Computed values

Formula, Space group, System, Method, Remark, Result, experimental value
germanium disulfide (GeS2), -, sheet, LDA, -, ionization potential 5.7 eV, -
rhenium trioxide (ReO3), P6322, "point defect Ta_Re, +1.5% biaxial strain in the (0001) plane, 1/6 doping", GGA-PBEsol, doubtful, energy of substitution -3.6 eV, -
rutile SnO2, P42/mnm, "Fe substituting for Sn, 1 in 8", GGA-PBE, "doubtful: the moment doesn't fit the electron count, so bands are partly filled on this k-mesh", net magnetic moment of the simulation cell (spin only) 2.667 Bohr magnetons; maximum local spin moment 2.292 Bohr magnetons, -
V, Im-3m, -, r²SCAN, -, volume per atom 13 A^3/atom, "volume = 13.83 Å³/atom (298 K, diffraction)"
MoTa6, C2/m, "(0 0 1) slab, d_slab = 7.2 Å", GGA-PBEsol, -, average nearest-neighbor distance 2.710 Å; vertical distance between the film's topmost and bottommost nuclei 5.855 Å; shortest nearest-neighbor distance 2.671 Å, -
MnCuKS2, I-4m2, "(1 0 0) slab, d_slab = 5.8 Å", WC, -, net magnetic moment μ 0.9 Bohr magnetons per atom, -
zinc-blende SiGe, -, "(1 1 0) slab, 3.9 Å thick hydrogen-passivated film", LAK, -, ionization potential 5.2 eV, -
CdCl2-type nickel(II) chloride, -, -, LDA, -, volume per atom 18 A^3/atom, volume = 20.31 Å³/atom (diffraction)
cubic magnesium germanide, -, "(1 1 1) slab, d_slab = 3.7 Å", rSCAN, -, conduction band minimum below the vacuum level 2.7 eV, -
yttrium niobate (YNbO4), P2/c, "neutral point defect H_i, 24-atom supercell, referenced to the pure elements", r2SCAN+rVV10, doubtful: it includes the strain energy of another functional's geometry, defect formation energy 1.9 eV, -
BiSbSeTe2, R3m, "sheet, layer number N = 1", SevenNet-l3i5+D3(BJ) (machine-learned potential), -, cleavage energy E_cl 0.4 J m⁻², -
GeSi5N8, R-3m, "neutral Ge-on-Si antisite (4-fold site), 28-atom cell, from the pure elements", GGA-PBEsol, -, defect formation energy 2.0 eV, -